Calculated properties

When cubic cadmium(II) telluride (ε_biax = +2% in the (110) plane) is calculated with LDA, the atomic volume is 34 Å³ per atom. Experimentally, unstrained CdTe (F-43m) has a volume of 34.01 Å³/atom (diffraction).